Relaxed structures from a DFT study of interstitial Fe in RuSi (P213)

They can include metastable forms and reference structures, such as a clean host or a free molecule. Learned potentials proposed many of the starting structures, and made any amorphous part.

A periodic cell (FeRu36Si36, net moment 2 μB), relaxed in DD-RSH-CAM with forces of up to 0.12 eV/Å left:
73
Lattice="0 -4.7051 -9.4102 -9.4102 0 4.7051 -4.7051 9.4102 0" pbc="T T T"
Ru -5.27 2.911 -7.622
Si -2.773 -2.745 -7.483
Si -5.087 -4.287 -6.663
Si -5.105 0.418 -6.657
Si -5.131 5.094 -6.65
Ru -2.915 -0.553 -6.501
Ru -7.602 -0.548 -6.514
Ru -7.604 4.149 -6.492
Ru -6.497 -2.902 -5.391
Ru -1.751 -2.899 -5.315
Ru -11.207 1.766 -5.332
Ru -6.481 1.787 -5.282
Si -8.975 -1.953 -5.15
Si -4.294 -1.932 -5.127
Si -4.308 2.741 -5.106
Si -8.987 2.781 -5.106
Si -11.471 3.974 -4.508
Si -11.355 -0.402 -4.332
Si -6.642 -0.393 -4.322
Si -1.939 -0.415 -4.314
Si -6.578 4.307 -4.309
Ru -8.845 -4.172 -4.18
Ru -8.827 0.584 -4.162
Ru -4.106 0.583 -4.151
Ru -8.716 5.29 -4.166
Ru -4.154 5.274 -4.133
Fe -10.909 5.538 -3.189
Ru -10.001 -1.766 -2.948
Ru -5.263 -1.671 -2.927
Ru -9.974 2.899 -2.883
Ru -5.252 2.894 -2.924
Ru -5.293 7.622 -2.93
Si -12.191 1.934 -2.754
Si -7.453 1.941 -2.766
Si -2.744 1.947 -2.781
Si -7.462 6.662 -2.756
Si -7.784 -2.566 -2.64
Si -9.847 0.454 -1.975
Si -5.079 0.472 -1.943
Si -5.111 5.109 -1.933
Ru -7.655 -0.48 -1.766
Ru -2.907 -0.542 -1.796
Ru -2.908 4.13 -1.806
Ru -12.377 4.095 -1.732
Ru -7.482 4.121 -1.739
Si -9.604 4.942 -1.625
Ru -11.194 1.779 -0.561
Ru -6.467 1.776 -0.557
Ru -1.767 1.799 -0.585
Ru -11.219 6.516 -0.559
Ru -6.476 6.534 -0.564
Si -9 -1.903 -0.37
Si -8.968 2.723 -0.432
Si -4.275 2.765 -0.421
Si -9.003 7.499 -0.424
Si -4.324 7.48 -0.444
Si -6.638 -0.401 0.413
Si -11.37 4.291 0.431
Si -6.594 4.343 0.436
Si -6.618 9.008 0.391
Ru -4.126 5.288 0.542
Ru -8.858 0.574 0.555
Ru -4.103 0.574 0.561
Ru -8.827 5.287 0.586
Ru -9.958 2.922 1.767
Ru -5.253 2.934 1.76
Ru -9.954 7.631 1.767
Si -7.465 1.975 1.867
Si -12.155 6.639 1.874
Si -7.455 6.678 1.935
Si -9.839 0.413 2.74
Si -9.798 5.103 2.762
Ru -12.344 8.825 2.817

A periodic cell (FeRu36Si36, charge -1, net moment 3 μB), relaxed in DD-RSH-CAM with forces of up to 0.13 eV/Å left:
73
Lattice="0 -4.7051 -9.4102 -9.4102 0 4.7051 -4.7051 9.4102 0" pbc="T T T"
Ru -5.267 2.905 -7.628
Si -2.771 -2.747 -7.481
Si -5.076 -4.288 -6.665
Si -5.107 0.414 -6.655
Si -5.132 5.091 -6.651
Ru -7.591 -0.552 -6.505
Ru -2.917 -0.554 -6.498
Ru -7.594 4.147 -6.502
Ru -6.489 -2.919 -5.399
Ru -1.754 -2.902 -5.312
Ru -11.217 1.77 -5.334
Ru -6.474 1.787 -5.282
Si -8.974 -1.956 -5.151
Si -4.291 -1.938 -5.119
Si -4.306 2.736 -5.104
Si -8.99 2.79 -5.112
Si -11.45 3.991 -4.525
Si -11.351 -0.4 -4.337
Si -6.642 -0.389 -4.311
Si -1.936 -0.414 -4.318
Si -6.576 4.296 -4.313
Ru -8.847 -4.167 -4.175
Ru -8.828 0.601 -4.181
Ru -8.715 5.267 -4.162
Ru -4.105 0.579 -4.148
Ru -4.163 5.264 -4.129
Fe -10.929 5.547 -3.177
Ru -10.003 -1.764 -2.95
Ru -5.258 -1.664 -2.921
Ru -9.973 2.908 -2.882
Ru -5.25 2.884 -2.921
Ru -5.295 7.62 -2.938
Si -12.193 1.941 -2.759
Si -7.453 1.928 -2.757
Si -2.748 1.947 -2.779
Si -7.464 6.662 -2.763
Si -7.786 -2.545 -2.624
Si -9.847 0.468 -1.988
Si -5.08 0.469 -1.937
Si -5.114 5.102 -1.933
Ru -2.903 -0.547 -1.794
Ru -7.667 -0.448 -1.762
Ru -2.912 4.131 -1.803
Ru -12.386 4.09 -1.726
Ru -7.479 4.114 -1.749
Si -9.59 4.966 -1.635
Ru -11.197 1.782 -0.565
Ru -1.768 1.801 -0.584
Ru -11.244 6.5 -0.552
Ru -6.474 6.529 -0.569
Ru -6.46 1.779 -0.548
Si -8.99 -1.91 -0.374
Si -8.979 2.742 -0.427
Si -4.27 2.764 -0.416
Si -9.015 7.486 -0.426
Si -4.319 7.479 -0.442
Si -6.651 -0.401 0.417
Si -11.368 4.292 0.428
Si -6.585 4.335 0.432
Si -6.615 9.005 0.391
Ru -4.126 5.282 0.543
Ru -8.864 0.588 0.561
Ru -4.101 0.572 0.559
Ru -8.806 5.265 0.577
Ru -9.967 2.928 1.772
Ru -5.248 2.93 1.764
Ru -9.955 7.64 1.769
Si -7.465 1.973 1.872
Si -12.159 6.642 1.868
Si -7.456 6.672 1.933
Si -9.849 0.41 2.741
Si -9.783 5.113 2.764
Ru -12.361 8.825 2.814

A periodic cell (FeRu36Si36, charge -2), relaxed in DD-RSH-CAM with forces of up to 0.14 eV/Å left:
73
Lattice="0 -4.7051 -9.4102 -9.4102 0 4.7051 -4.7051 9.4102 0" pbc="T T T"
Si -2.411 -2.869 -7.719
Ru -5.281 2.885 -7.642
Si -5.088 0.419 -6.7
Si -5.307 -4.62 -6.62
Ru -2.856 -0.489 -6.562
Si -5.061 5.055 -6.643
Fe -4.042 -3.003 -6.459
Ru -7.627 -0.513 -6.52
Ru -7.598 4.104 -6.469
Ru -1.738 -2.994 -5.309
Ru -6.535 -2.918 -5.258
Ru -11.166 1.761 -5.273
Ru -6.441 1.754 -5.28
Si -8.903 -1.981 -5.162
Si -8.973 2.727 -5.132
Si -4.269 2.752 -5.112
Si -4.217 -1.715 -4.852
Si -11.329 -0.407 -4.29
Si -6.647 -0.422 -4.31
Si -1.885 -0.417 -4.341
Si -11.345 4.271 -4.3
Si -6.616 4.262 -4.292
Ru -4.094 5.219 -4.154
Ru -8.802 5.296 -4.162
Ru -8.818 -4.216 -4.146
Ru -8.8 0.584 -4.146
Ru -4.098 0.572 -4.117
Ru -9.836 -1.786 -2.991
Ru -5.247 7.582 -2.962
Ru -5.292 -1.753 -2.859
Ru -9.966 2.91 -2.945
Ru -5.265 2.911 -2.918
Si -7.472 -2.756 -2.815
Si -12.144 1.881 -2.782
Si -7.46 1.949 -2.78
Si -2.709 1.931 -2.783
Si -7.435 6.616 -2.768
Si -9.816 0.404 -1.972
Si -9.811 5.102 -1.963
Si -5.079 0.423 -1.884
Si -5.076 5.094 -1.937
Ru -7.619 -0.56 -1.779
Ru -2.863 -0.591 -1.818
Ru -12.311 4.083 -1.809
Ru -2.871 4.1 -1.792
Ru -7.618 4.16 -1.822
Ru -11.142 1.784 -0.564
Ru -6.536 1.785 -0.603
Ru -1.714 1.764 -0.607
Ru -11.214 6.45 -0.623
Ru -6.476 6.494 -0.6
Si -4.312 2.749 -0.452
Si -9.015 7.474 -0.454
Si -8.962 -1.986 -0.442
Si -8.95 2.741 -0.433
Si -4.281 7.458 -0.417
Si -6.668 4.336 0.341
Si -6.62 -0.426 0.373
Si -11.31 4.262 0.372
Si -6.632 8.951 0.367
Ru -4.138 0.523 0.464
Ru -8.839 5.269 0.503
Ru -4.141 5.286 0.496
Ru -8.818 0.541 0.573
Ru -5.349 2.999 1.671
Ru -10.018 7.491 1.726
Ru -9.935 2.898 1.765
Si -7.477 1.976 1.919
Si -12.188 6.584 1.938
Si -7.476 6.608 1.941
Si -9.806 0.359 2.739
Si -9.821 5.097 2.731
Ru -12.321 8.804 2.891

A periodic cell (FeRu36Si36, charge -2), relaxed in DD-RSH-CAM with forces of up to 0.10 eV/Å left:
73
Lattice="0 -4.7051 -9.4102 -9.4102 0 4.7051 -4.7051 9.4102 0" pbc="T T T"
Si -2.518 -2.652 -7.809
Ru -5.242 2.875 -7.652
Si -5.099 0.42 -6.699
Si -5.086 5.071 -6.673
Ru -2.893 -0.563 -6.566
Ru -7.614 -0.54 -6.527
Ru -7.558 4.009 -6.531
Fe -3.848 -3.187 -6.229
Ru -6.505 -2.885 -5.309
Ru -1.634 -2.93 -5.278
Ru -6.433 1.743 -5.285
Ru -11.174 1.768 -5.277
Si -8.907 -1.982 -5.167
Si -8.987 2.772 -5.131
Si -4.27 2.754 -5.117
Si -4.435 -1.623 -4.926
Si -1.913 -0.455 -4.341
Si -11.3 -0.386 -4.313
Si -6.67 -0.419 -4.286
Si -11.309 4.294 -4.315
Si -6.639 4.289 -4.324
Ru -8.796 -4.195 -4.152
Ru -8.812 0.592 -4.173
Ru -4.115 0.582 -4.109
Ru -4.096 5.233 -4.14
Ru -8.853 5.214 -4.04
Ru -9.835 -1.77 -3.003
Ru -9.972 2.875 -2.926
Ru -5.265 2.918 -2.934
Ru -5.245 7.576 -2.934
Si -7.468 -2.761 -2.796
Ru -5.288 -1.749 -2.824
Si -12.157 1.903 -2.779
Si -7.447 1.935 -2.792
Si -2.706 1.932 -2.781
Si -7.456 6.636 -2.793
Si -9.805 0.412 -1.978
Si -5.092 5.093 -1.953
Si -5.058 0.419 -1.892
Si -9.821 5.063 -1.909
Ru -2.851 -0.584 -1.785
Ru -7.617 -0.55 -1.798
Ru -12.312 4.091 -1.797
Ru -7.615 4.102 -1.79
Ru -2.876 4.112 -1.798
Ru -11.166 1.752 -0.574
Ru -6.491 1.772 -0.599
Ru -1.702 1.79 -0.613
Ru -11.208 6.448 -0.605
Ru -6.472 6.468 -0.6
Si -4.302 2.774 -0.454
Si -8.997 7.451 -0.459
Si -8.917 -1.96 -0.414
Si -8.979 2.722 -0.44
Si -4.282 7.448 -0.426
Si -6.629 -0.446 0.354
Si -11.331 4.257 0.385
Si -6.655 4.305 0.353
Si -6.637 8.983 0.406
Ru -4.156 0.575 0.527
Ru -8.834 5.249 0.518
Ru -4.119 5.267 0.519
Ru -8.822 0.537 0.559
Ru -9.937 2.903 1.75
Ru -5.325 2.978 1.696
Ru -10.018 7.489 1.72
Si -7.477 1.961 1.892
Si -12.187 6.587 1.943
Si -7.44 6.576 1.915
Si -5.389 0.174 2.606
Si -9.805 0.357 2.738
Si -9.811 5.103 2.732
Ru -12.322 8.802 2.884

A periodic cell (FeRu36Si36, charge -3, net moment 1 μB), relaxed in DD-RSH-CAM with forces of up to 0.11 eV/Å left:
73
Lattice="0 -4.7051 -9.4102 -9.4102 0 4.7051 -4.7051 9.4102 0" pbc="T T T"
Ru -5.261 2.931 -7.663
Si -2.844 -2.793 -7.472
Si -5.091 -4.336 -6.671
Si -5.123 0.416 -6.696
Si -5.137 5.122 -6.685
Ru -7.551 -0.579 -6.496
Ru -2.945 -0.586 -6.499
Ru -7.608 4.164 -6.522
Ru -6.421 -3.005 -5.351
Ru -1.796 -2.933 -5.261
Ru -11.207 1.797 -5.265
Ru -6.428 1.901 -5.319
Si -4.27 -1.982 -5.118
Si -9.009 2.834 -5.124
Si -4.253 2.756 -5.073
Si -6.321 -0.203 -4.456
Si -11.351 -0.41 -4.304
Si -1.916 -0.448 -4.326
Si -11.34 4.263 -4.338
Si -6.617 4.272 -4.3
Ru -8.832 -4.165 -4.201
Ru -8.849 0.711 -4.155
Ru -4.09 0.501 -4.135
Ru -8.812 5.24 -4.143
Ru -4.151 5.266 -4.15
Fe -7.918 -1.493 -3.88
Ru -10.124 -1.854 -2.931
Ru -5.272 -1.86 -2.904
Ru -10.004 2.946 -2.915
Ru -5.233 2.912 -2.884
Ru -5.279 7.579 -2.935
Si -12.175 1.929 -2.777
Si -7.436 1.95 -2.76
Si -2.82 1.962 -2.782
Si -7.47 6.607 -2.755
Si -7.366 -3.075 -2.556
Si -9.798 0.356 -1.964
Si -5.132 0.358 -1.918
Si -9.772 5.101 -1.907
Si -5.111 5.103 -1.946
Ru -2.946 -0.629 -1.784
Ru -12.326 4.108 -1.765
Ru -7.625 4.13 -1.779
Ru -2.903 4.176 -1.784
Ru -7.572 -0.587 -1.654
Ru -11.196 1.745 -0.603
Ru -1.91 1.701 -0.615
Ru -6.495 1.78 -0.552
Ru -6.463 6.467 -0.565
Ru -11.159 6.428 -0.481
Si -9.015 -1.964 -0.427
Si -9.002 2.738 -0.428
Si -4.291 2.738 -0.444
Si -8.983 7.436 -0.382
Si -4.285 7.461 -0.424
Si -11.365 4.27 0.445
Si -6.65 4.28 0.417
Si -6.669 8.955 0.393
Si -6.641 -0.404 0.48
Ru -8.861 0.549 0.58
Ru -4.171 0.514 0.551
Ru -8.824 5.269 0.606
Ru -4.128 5.266 0.559
Ru -10.009 2.865 1.741
Ru -5.254 2.896 1.752
Ru -9.975 7.596 1.813
Si -7.452 1.924 1.903
Si -12.179 6.613 1.948
Si -7.44 6.646 1.916
Si -9.865 0.338 2.75
Si -9.792 5.094 2.79
Ru -12.337 8.813 2.891
Si -9.224 2.595 3.958

A periodic cell (FeRu36Si36, charge -4), relaxed in DD-RSH-CAM with forces of up to 0.12 eV/Å left:
73
Lattice="0 -4.7051 -9.4102 -9.4102 0 4.7051 -4.7051 9.4102 0" pbc="T T T"
Ru -5.285 2.948 -7.651
Si -2.777 -2.709 -7.531
Si -5.146 0.426 -6.678
Si -5.12 5.15 -6.676
Si -5.081 -4.321 -6.636
Ru -7.59 -0.43 -6.562
Ru -2.949 -0.525 -6.473
Ru -7.628 4.111 -6.515
Ru -6.468 -2.976 -5.275
Ru -1.832 -2.933 -5.329
Ru -11.165 1.784 -5.272
Ru -6.459 1.822 -5.269
Si -4.28 -1.968 -5.151
Si -8.991 2.782 -5.106
Si -4.268 2.77 -5.141
Si -8.964 -1.697 -4.828
Si -11.372 -0.412 -4.309
Si -6.621 -0.39 -4.34
Si -1.924 -0.387 -4.327
Si -11.345 4.283 -4.289
Si -6.623 4.293 -4.339
Ru -8.818 -4.123 -4.161
Ru -4.156 5.317 -4.206
Ru -8.819 0.608 -4.104
Ru -4.136 0.573 -4.123
Ru -8.811 5.241 -4.149
Ru -5.27 -1.801 -2.972
Ru -5.341 7.507 -2.967
Ru -9.987 2.945 -2.907
Ru -5.25 2.937 -2.945
Si -7.464 -2.757 -2.777
Ru -10.009 -1.702 -2.805
Si -12.184 1.977 -2.777
Si -7.425 1.955 -2.767
Si -2.804 2.019 -2.797
Si -7.505 6.608 -2.759
Si -5.12 0.378 -1.955
Si -5.143 5.139 -1.98
Si -0.611 0.116 -1.916
Si -9.79 0.465 -1.872
Si -9.801 5.127 -1.936
Ru -2.925 -0.602 -1.809
Ru -7.539 -0.54 -1.809
Ru -7.596 4.13 -1.787
Ru -12.344 4.186 -1.814
Ru -2.95 4.248 -1.825
Ru -11.275 1.826 -0.602
Ru -6.418 1.81 -0.588
Ru -1.895 1.853 -0.601
Ru -11.203 6.527 -0.609
Ru -6.482 6.486 -0.554
Si -9.045 -1.875 -0.458
Si -4.207 2.756 -0.463
Si -9.04 2.785 -0.442
Si -9.007 7.485 -0.416
Si -4.281 7.475 -0.434
Si -11.4 4.375 0.343
Si -6.658 -0.416 0.39
Ru -8.881 0.568 0.438
Si -6.646 4.322 0.436
Si -6.64 9.03 0.39
Ru -8.867 5.312 0.489
Ru -4.122 0.51 0.562
Ru -4.117 5.331 0.563
Si -7.122 1.854 1.709
Ru -5.13 2.941 1.707
Ru -10.084 3.045 1.678
Ru -9.995 7.61 1.771
Si -12.201 6.646 1.949
Si -7.461 6.615 1.921
Si -9.81 5.166 2.714
Ru -12.281 8.848 2.927
Fe -8.768 1.746 2.957

A periodic cell (FeRu36Si36, charge -4, net moment 2 μB), relaxed in DD-RSH-CAM:
73
Lattice="0 -4.7051 -9.4102 -9.4102 0 4.7051 -4.7051 9.4102 0" pbc="T T T"
Ru -5.298 2.893 -7.625
Si -2.771 -2.717 -7.511
Si -5.116 -4.308 -6.679
Si -5.123 0.446 -6.682
Ru -7.627 -0.526 -6.58
Si -5.146 5.093 -6.616
Ru -2.94 -0.516 -6.489
Ru -7.636 4.119 -6.499
Ru -6.347 -2.878 -5.288
Ru -1.823 -2.943 -5.31
Ru -11.154 1.771 -5.278
Ru -6.484 1.785 -5.273
Si -4.231 -1.926 -5.109
Si -8.995 2.781 -5.109
Si -4.296 2.753 -5.146
Si -9.171 -1.583 -4.909
Si -11.394 -0.403 -4.28
Si -6.642 -0.425 -4.34
Si -1.948 -0.406 -4.331
Si -11.382 4.341 -4.331
Si -6.649 4.28 -4.322
Ru -4.147 5.278 -4.194
Ru -8.84 0.614 -4.085
Ru -4.14 0.575 -4.134
Ru -8.823 5.266 -4.136
Ru -8.919 -4.18 -4.039
Ru -5.248 2.938 -2.955
Ru -5.328 7.509 -2.992
Ru -5.288 -1.808 -2.922
Ru -9.994 2.962 -2.933
Si -7.496 -2.737 -2.806
Ru -9.992 -1.695 -2.779
Si -12.169 1.968 -2.793
Si -7.42 1.96 -2.77
Si -2.782 1.992 -2.809
Si -7.497 6.611 -2.766
Si -0.696 0.188 -2.061
Si -5.126 5.138 -1.979
Si -5.104 0.37 -1.949
Si -9.773 0.461 -1.871
Si -9.815 5.131 -1.949
Ru -2.901 -0.605 -1.835
Ru -7.559 -0.538 -1.768
Ru -12.346 4.135 -1.798
Ru -7.6 4.141 -1.794
Ru -2.934 4.212 -1.83
Ru -11.216 1.813 -0.601
Ru -6.407 1.822 -0.603
Ru -1.816 1.907 -0.616
Ru -11.208 6.501 -0.603
Ru -6.479 6.5 -0.573
Si -9.019 -1.924 -0.464
Si -4.201 2.748 -0.464
Si -9.027 2.808 -0.451
Si -9.016 7.49 -0.437
Si -4.299 7.517 -0.422
Si -11.382 4.338 0.346
Si -6.653 -0.39 0.424
Si -6.611 4.357 0.401
Si -6.617 9.044 0.379
Ru -8.887 0.618 0.545
Ru -8.846 5.299 0.506
Ru -4.121 5.332 0.536
Ru -4.113 0.53 0.562
Si -7.235 2.102 1.601
Ru -10.054 3.022 1.692
Ru -5.131 2.972 1.688
Ru -9.959 7.59 1.758
Si -12.169 6.604 1.918
Si -7.478 6.632 1.93
Si -9.827 5.164 2.704
Ru -12.283 8.738 2.859
Fe -8.559 1.554 3.195

A periodic cell (FeRu36Si36, charge +4), relaxed in DD-RSH-CAM with forces of up to 0.19 eV/Å left:
73
Lattice="0 -4.7051 -9.4102 -9.4102 0 4.7051 -4.7051 9.4102 0" pbc="T T T"
Ru -5.254 2.906 -7.627
Si -2.753 -2.771 -7.499
Si -5.122 0.426 -6.657
Si -5.124 5.12 -6.675
Si -5.158 -4.312 -6.61
Ru -2.854 -0.491 -6.566
Ru -7.61 -0.514 -6.499
Ru -7.612 4.122 -6.542
Ru -6.859 -2.944 -5.527
Ru -1.796 -2.899 -5.293
Si -4.128 -1.801 -5.278
Ru -11.219 1.769 -5.267
Ru -6.474 1.778 -5.258
Si -9.007 2.69 -5.191
Si -9.075 -1.871 -5.14
Si -4.252 2.741 -5.147
Si -6.403 4.248 -4.422
Si -11.346 -0.405 -4.306
Si -1.912 -0.397 -4.299
Si -11.413 4.199 -4.302
Ru -8.88 -4.137 -4.163
Si -6.642 -0.447 -4.236
Ru -8.832 0.559 -4.154
Ru -4.123 0.559 -4.155
Ru -4.129 5.263 -4.158
Ru -8.577 4.876 -4.128
Fe -5.362 -2.969 -4.023
Ru -9.986 -1.793 -2.938
Ru -9.957 2.876 -2.924
Ru -5.242 2.912 -2.895
Ru -5.304 7.588 -2.915
Si -7.468 1.942 -2.767
Si -2.739 1.949 -2.79
Si -12.183 1.958 -2.789
Si -7.496 6.574 -2.763
Si -7.575 -2.755 -2.704
Ru -5.261 -1.531 -2.487
Si -9.831 0.423 -1.96
Si -4.984 0.673 -1.892
Si -5.117 5.123 -1.949
Ru -7.681 -0.568 -1.769
Ru -2.869 -0.577 -1.781
Ru -2.921 4.14 -1.79
Ru -12.317 4.164 -1.803
Si -9.827 5.056 -1.845
Ru -7.634 4.116 -1.729
Ru -11.205 1.797 -0.589
Ru -1.798 1.795 -0.583
Ru -6.501 6.476 -0.56
Ru -6.505 1.804 -0.543
Ru -11.209 6.505 -0.527
Si -9.028 -1.918 -0.39
Si -9.027 2.743 -0.436
Si -4.262 2.8 -0.363
Si -4.327 7.451 -0.424
Si -8.92 7.471 -0.307
Si -6.661 -0.417 0.416
Si -11.348 4.29 0.408
Si -6.628 4.311 0.442
Si -6.617 9 0.407
Ru -8.875 0.54 0.554
Ru -4.136 0.56 0.574
Ru -8.847 5.272 0.578
Ru -4.144 5.27 0.558
Si -7.54 2.059 1.703
Ru -9.976 2.921 1.773
Ru -5.242 2.9 1.817
Ru -9.995 7.621 1.809
Si -12.195 6.626 1.939
Si -7.443 6.628 1.936
Si -9.832 0.4 2.763
Si -9.829 5.119 2.759
Ru -12.368 8.784 2.928

A periodic cell (FeRu36Si36, charge +4, net moment 2 μB), relaxed in DD-RSH-CAM with forces of up to 0.15 eV/Å left:
73
Lattice="0 -4.7051 -9.4102 -9.4102 0 4.7051 -4.7051 9.4102 0" pbc="T T T"
Ru -5.262 2.913 -7.642
Si -2.757 -2.747 -7.484
Si -5.086 -4.273 -6.663
Si -5.101 0.442 -6.678
Si -5.127 5.109 -6.667
Ru -7.587 -0.538 -6.519
Ru -2.91 -0.55 -6.502
Ru -7.592 4.16 -6.508
Ru -6.482 -2.869 -5.398
Ru -1.739 -2.894 -5.309
Ru -11.179 1.747 -5.311
Ru -6.47 1.799 -5.289
Si -8.975 -1.916 -5.155
Si -4.279 -1.904 -5.132
Si -8.974 2.798 -5.128
Si -4.301 2.762 -5.122
Si -11.606 3.881 -4.407
Si -11.347 -0.412 -4.329
Si -6.623 -0.381 -4.315
Si -1.918 -0.41 -4.315
Si -6.552 4.297 -4.328
Ru -8.855 -4.139 -4.181
Ru -8.824 0.593 -4.178
Ru -8.69 5.308 -4.167
Ru -4.134 5.283 -4.152
Ru -4.095 0.601 -4.149
Fe -10.896 5.535 -3.262
Ru -9.99 -1.755 -2.94
Ru -5.242 -1.667 -2.921
Ru -9.939 2.907 -2.915
Ru -5.246 2.918 -2.921
Ru -5.27 7.624 -2.921
Si -7.445 1.945 -2.786
Si -2.725 1.947 -2.784
Si -7.452 6.674 -2.765
Si -7.764 -2.545 -2.659
Si -12.183 1.897 -2.734
Si -9.836 0.466 -1.991
Si -5.1 5.124 -1.956
Si -5.068 0.495 -1.947
Ru -7.63 -0.459 -1.786
Ru -2.889 -0.535 -1.799
Ru -12.361 4.095 -1.759
Ru -7.531 4.121 -1.763
Ru -2.9 4.14 -1.814
Si -9.637 4.98 -1.636
Ru -11.177 1.784 -0.568
Ru -6.461 1.797 -0.56
Ru -1.76 1.81 -0.59
Ru -11.216 6.53 -0.574
Ru -6.498 6.5 -0.58
Si -4.364 7.476 -0.492
Si -8.991 -1.874 -0.383
Si -8.948 2.726 -0.429
Si -4.266 2.787 -0.434
Si -8.996 7.515 -0.442
Si -6.625 -0.394 0.417
Si -11.36 4.285 0.416
Si -6.603 4.317 0.432
Si -6.617 9.015 0.399
Ru -8.842 0.574 0.549
Ru -4.118 5.292 0.526
Ru -4.102 0.592 0.556
Ru -8.822 5.294 0.576
Ru -9.945 2.936 1.76
Ru -5.243 2.947 1.756
Ru -9.943 7.638 1.768
Si -7.465 1.977 1.869
Si -12.149 6.638 1.89
Si -7.452 6.675 1.938
Si -9.828 0.433 2.735
Si -9.788 5.117 2.743
Ru -12.322 8.832 2.838

A periodic cell (FeRu36Si36, charge +3, net moment 1 μB), relaxed in DD-RSH-CAM with forces of up to 0.17 eV/Å left:
73
Lattice="0 -4.7051 -9.4102 -9.4102 0 4.7051 -4.7051 9.4102 0" pbc="T T T"
Ru -5.256 2.917 -7.644
Si -2.762 -2.741 -7.49
Si -5.083 -4.279 -6.678
Si -5.102 0.434 -6.67
Si -5.127 5.103 -6.665
Ru -7.589 -0.544 -6.514
Ru -2.913 -0.545 -6.503
Ru -7.587 4.16 -6.519
Ru -6.48 -2.892 -5.409
Ru -1.742 -2.896 -5.318
Ru -11.182 1.764 -5.312
Ru -6.467 1.799 -5.288
Si -8.972 -1.928 -5.154
Si -4.276 -1.923 -5.137
Si -8.966 2.799 -5.133
Si -4.297 2.763 -5.112
Si -11.51 3.963 -4.47
Si -11.345 -0.402 -4.33
Si -6.631 -0.39 -4.321
Si -1.921 -0.403 -4.316
Si -6.558 4.304 -4.328
Ru -8.84 -4.143 -4.182
Ru -8.826 0.595 -4.181
Ru -8.701 5.281 -4.186
Ru -4.098 0.607 -4.146
Ru -4.138 5.285 -4.143
Fe -10.879 5.579 -3.221
Ru -9.995 -1.754 -2.943
Ru -5.236 -1.651 -2.93
Ru -9.946 2.906 -2.921
Ru -5.25 2.922 -2.92
Ru -5.286 7.623 -2.924
Si -12.184 1.926 -2.75
Si -7.447 1.949 -2.785
Si -2.727 1.95 -2.783
Si -7.468 6.667 -2.766
Si -7.789 -2.579 -2.627
Si -9.839 0.464 -1.991
Si -5.076 0.494 -1.947
Si -5.101 5.128 -1.949
Ru -7.636 -0.472 -1.79
Ru -2.892 -0.539 -1.796
Ru -12.354 4.106 -1.751
Ru -7.542 4.126 -1.768
Ru -2.897 4.145 -1.812
Si -9.68 4.922 -1.592
Ru -11.177 1.792 -0.573
Ru -6.466 1.803 -0.56
Ru -1.761 1.807 -0.591
Ru -11.212 6.533 -0.56
Ru -6.491 6.503 -0.577
Si -4.338 7.476 -0.471
Si -8.998 -1.879 -0.372
Si -8.944 2.717 -0.421
Si -4.267 2.786 -0.434
Si -8.993 7.507 -0.442
Si -6.627 -0.394 0.406
Si -11.369 4.287 0.434
Si -6.604 4.32 0.423
Si -6.614 9.017 0.395
Ru -8.846 0.569 0.548
Ru -4.106 0.59 0.548
Ru -4.115 5.294 0.53
Ru -8.817 5.292 0.583
Ru -9.945 2.929 1.766
Ru -5.245 2.942 1.753
Ru -9.942 7.638 1.764
Si -7.463 1.975 1.863
Si -12.149 6.643 1.885
Si -7.442 6.677 1.933
Si -9.831 0.423 2.735
Si -9.786 5.115 2.752
Ru -12.332 8.825 2.828

A periodic cell (FeRu36Si36), relaxed in DD-RSH-CAM with forces of up to 0.10 eV/Å left:
73
Lattice="0 -4.7051 -9.4102 -9.4102 0 4.7051 -4.7051 9.4102 0" pbc="T T T"
Ru -5.291 2.916 -7.637
Si -2.769 -2.739 -7.488
Si -5.084 -4.278 -6.692
Si -5.097 0.429 -6.659
Si -5.138 5.1 -6.66
Ru -7.588 -0.576 -6.498
Ru -2.894 -0.535 -6.507
Ru -7.609 4.159 -6.477
Ru -6.46 -2.952 -5.325
Ru -1.78 -2.895 -5.311
Ru -11.192 1.771 -5.313
Ru -6.494 1.786 -5.284
Si -8.999 -1.938 -5.154
Si -4.268 -1.918 -5.161
Si -8.96 2.741 -5.138
Si -4.33 2.744 -5.089
Si -11.303 4.071 -4.599
Si -11.353 -0.406 -4.32
Si -6.619 -0.379 -4.314
Si -1.934 -0.382 -4.311
Si -6.602 4.309 -4.292
Ru -8.836 -4.151 -4.184
Ru -8.836 0.566 -4.182
Ru -4.136 0.579 -4.155
Ru -8.798 5.274 -4.136
Ru -4.202 5.259 -4.12
Ru -5.263 -1.783 -2.994
Fe -11.044 5.387 -3.026
Ru -9.991 -1.771 -2.939
Ru -9.926 2.908 -2.927
Ru -5.275 2.881 -2.911
Ru -5.296 7.636 -2.94
Si -7.693 -2.473 -2.762
Si -7.474 1.925 -2.756
Si -2.755 1.943 -2.784
Si -12.166 1.953 -2.756
Si -7.45 6.684 -2.798
Si -5.125 0.413 -1.965
Si -9.847 0.468 -1.972
Si -5.108 5.102 -1.93
Ru -2.93 -0.55 -1.796
Ru -7.674 -0.451 -1.77
Ru -2.912 4.14 -1.795
Ru -12.414 4.08 -1.72
Ru -7.525 4.101 -1.744
Si -9.502 5.181 -1.683
Ru -11.182 1.801 -0.558
Ru -1.774 1.792 -0.582
Ru -6.49 6.501 -0.59
Ru -6.46 1.771 -0.547
Ru -11.212 6.497 -0.494
Si -8.991 -1.921 -0.386
Si -8.983 2.754 -0.404
Si -4.28 2.759 -0.428
Si -8.993 7.494 -0.404
Si -4.324 7.484 -0.436
Si -6.662 -0.424 0.411
Si -11.394 4.293 0.43
Si -6.589 4.313 0.43
Si -6.624 9.007 0.385
Ru -4.115 5.299 0.549
Ru -8.857 0.589 0.578
Ru -4.104 0.574 0.559
Ru -8.797 5.267 0.592
Ru -9.972 2.941 1.778
Ru -5.241 2.923 1.775
Ru -9.94 7.631 1.778
Si -7.451 1.95 1.899
Si -12.151 6.62 1.863
Si -7.463 6.677 1.938
Si -9.838 0.409 2.755
Si -9.79 5.104 2.769
Ru -12.351 8.81 2.82
